{"compound": "Nb2STeSe2", "system": "sheet", "method": "WC", "workfunction [eV]": 5.4}
{"compound": "(010) FeB-type titanium monosilicide surface", "space_group": "Pnma, no. 62", "system": "11.0 Å slab", "method": "DFT-PBE", "workfunction [eV]": 3.9}
{"compound": "europium hexaboride (EuB6)", "space_group": "Pm-3m, no. 221", "system": "(110) surface, 8.8 Å slab", "method": "DFT-PBEsol", "workfunction [eV]": 5.0, "experimental value": "EuB6 (Pm-3m): work function = 4.9 eV (thermionic constant term, thermionic emission)"}
{"compound": "(101) Co2BaAs2 surface", "space_group": "I4/mmm, no. 139", "system": "11.1 Å slab", "method": "WC", "workfunction [eV]": 3.7}
{"compound": "mackinawite (iron(II) sulfide)", "system": "two-dimensional crystal, 1L", "method": "rVV10", "workfunction [eV]": 4.9}
{"compound": "(11-20) SnPbS2 surface", "space_group": "R-3m, no. 166", "system": "6.3 Å slab", "method": "DFT-PBE", "workfunction [eV]": 3.9, "experimental value": "Sn0.5Pb0.5S (alloy, orthorhombic layered (SnS type), Pnma): work function = 4.2 eV (film, (100) face, UPS)"}
{"compound": "(010) Ta2As3P surface", "space_group": "Cm, no. 8", "system": "10.0 Å slab", "method": "revPBE", "workfunction [eV]": 4.4}
{"compound": "(110) Ga2CaC2 surface", "space_group": "P2/m, no. 10", "system": "10.2 Å slab", "method": "DFT-PBEsol", "workfunction [eV]": 3.2}